{"compound": "MnPd2In", "space_group": "Fm-3m", "method": "rVV10", "N(E) within ~0.2 eV of EF [states/eV per atom]": 0.498, "mean carrier speed at the Fermi energy [10⁵ m/s]": 6.848, "spin polarisation near the Fermi level [%]": -22.60, "largest atomic spin magnetic moment [μB]": 4.018, "measured": "ordered moment 4.3 μB (for Mn, by neutron diffraction)"}
{"compound": "Al4NAs3", "space_group": "Amm2, No. 38", "method": "HSE03", "N(E) within ~0.2 eV of EF [states/eV per atom]": 0.063}
{"compound": "WPt2Cu", "space_group": "P4/mmm, No. 123", "system": "-0.75% biaxial strain in the (100) plane", "method": "WC", "N(E) within ~0.2 eV of EF [states/eV per atom]": 0.458, "mean carrier speed at the Fermi energy [10⁵ m/s]": 5.428}
{"compound": "NbSe4", "space_group": "P4/mcc, No. 124", "method": "SG4", "N(E) within ~0.2 eV of EF [states/eV per atom]": 0.265}